DFT-HSE06 predicts that 2H delafossite silver aluminate (10-10) (slab thickness = 7.5 Å) has a mean distance to the nearest neighbour of 1.928 Å, a distance between the film's outermost nuclei of 7.023 Å and a shortest distance between two atoms of 1.823 Å.
vdW-DF-cx gives tetragonal NaBGeO<sub>4</sub> (100) [I-4, tetragonal] (slab thickness = 4.8 Å) an electron affinity of 1.9 eV.
DFT-PBEsol gives high-pressure orthorhombic iron tetraphosphide a volume of 14 Å³/atom. Experimentally, it has a volume of 14.13 Å³/atom (diffraction).
r²SCAN+SOC predicts that trigonal GaAl<sub>3</sub>N<sub>3</sub>As [P3m1, trigonal] has a density of states within about 0.4 eV of the Fermi level of 0.087 states/eV per atom.
MACE-MPA-0 (machine-learned potential) gives MoPd5CuAg [Fmm2] a volume of 15 Å³/atom.
r²SCAN+rVV10 predicts that magnesium-site silver in rhombohedral Ba-Mg-Cu compound BaMgCu<sub>2</sub> [R-3m, rhombohedral] (1 out of 8) has a substitution energy of -0.1 eV.
DFT-r2SCAN gives Cd2Pt3Si [R-3m] (remark: doubtful: the average over energy may be far from the value at the Fermi level itself, and can even change the other way) a density of states within about 0.4 eV of the Fermi level of 0.254 states/eV per atom.
r²SCAN+SOC predicts that the (110) face of orthorhombic BaSrMgAs<sub>2</sub> (barium strontium magnesium arsenide) [Cmc2<sub>1</sub>, orthorhombic] (slab thickness = 13.1 Å) (remark: doubtful: it includes the strain energy of another functional's geometry) has a surface energy of 0.9 J/m2.
DFT-HSE06 gives orthorhombic Cs<sub>2</sub>Cu<sub>2</sub>SSe [Amm2, orthorhombic] a lattice constant a of 5.234 Å, a lattice constant b of 5.449 Å and a lattice constant c of 15.27 Å.
DFT (LDA) gives cubic Ti-Nb-W-Al compound TiNbWAl [F-43m, cubic] a density of states within about 0.4 eV of the Fermi level of 0.661 states/eV per atom.
r²SCAN+rVV10 predicts that Sn substituting for In (site 1 of 2) in In2AlP3 [C2221] (1 in 8) (remark: doubtful: it includes the strain energy of another functional's geometry) has a substitution energy of 1.4 eV.
rSCAN predicts that monoclinic Ag<sub>2</sub>GaBS<sub>4</sub> [C2, monoclinic] has a computed band gap of 2.1 eV.
MACE-MPA-0 (machine-learned potential) gives a neutral N vacancy in La2CoNiN [P4/mmm] (30-atom cell, from the pure elements) a formation energy of 3.0 eV.
DFT-r2SCAN gives the (010) surface of Ba2BiNbO6 [C2/m] (12.0 Å film) an electron affinity of 2.3 eV.
DFT-PBEsol gives tetragonal Co-Cu-Al compound CoCu<sub>2</sub>Al<sub>2</sub> (110) [I4mm, tetragonal] (slab thickness = 4.2 Å) a net magnetic moment of 0.2 μB/atom.
PET-MAD-S 1.6 (machine-learned potential) gives cubic Mg-Ti-Zn compound MgTiZn<sub>2</sub> [Fm-3m, cubic] a volume of 16 Å³/atom.
DFT-HSE06 predicts that the (001) face of orthorhombic silver nitrate (AgNO<sub>3</sub>) [P2<sub>1</sub>2<sub>1</sub>2, orthorhombic] (slab thickness = 10.2 Å) has a mean distance to the nearest neighbour of 1.478 Å, a distance between the film's outermost nuclei of 9.170 Å and a shortest distance between two atoms of 1.234 Å.
r²SCAN+D3(BJ) gives arsenic-site tin in rhombohedral Rb<sub>5</sub>AgAs<sub>2</sub> (rubidium silver arsenide) [R-3m, rhombohedral] (1 out of 8) a net spin moment of the cell of 1 μB and a largest spin moment on one atom of 0.208 μB.
vdW-DF2 predicts that tungsten-site hafnium in cubic W-Mn-Ru compound WMnRu<sub>2</sub> [Fm-3m, cubic] (1 out of 8) has a density of states within about 0.4 eV of the Fermi level of 0.687 states/eV per atom, a spin polarisation near the Fermi level of 26.57 %, a net spin moment of the cell of 34.74 μB and a largest spin moment on one atom of 3.357 μB.
DFT-HSE06 gives orthorhombic Cd<sub>2</sub>HgS<sub>3</sub> (cadmium mercury sulfide) [Cmc2<sub>1</sub>, orthorhombic] a computed band gap of 1.6 eV.
MACE-MPA-0 (machine-learned potential) gives the neutral carbon interstitial in triclinic Sr-Ag-Ga compound SrAg<sub>3</sub>Ga<sub>2</sub> [P-1, triclinic] (24 atoms per supercell, pure elements as reference) a formation energy of 2.6 eV.
BEEF-vdW predicts that mercury-site arsenic in β-mercury sulfide [F-43m, cubic] (1 out of 27) has a substitution energy of 0.8 eV.
MACE-MPA-0 (machine-learned potential) gives a neutral silicon vacancy defect in hexagonal SrNi<sub>3</sub>Si<sub>2</sub> (strontium nickel silicide) [P6<sub>3</sub>/mmc, hexagonal] (36 atoms per supercell, pure elements as reference) a formation energy of 2.5 eV.
DFT-r2SCAN predicts that neutral selenium on the tin site (next to 4 S and 2 Se) in monoclinic VSn<sub>3</sub>S<sub>6</sub>Se<sub>2</sub> [Cm, monoclinic] (24-atom simulation cell) has a mean outward shift of the defect site's first shell of neighbours of -0.031 Å and a largest shift of a host atom of 0.284 Å.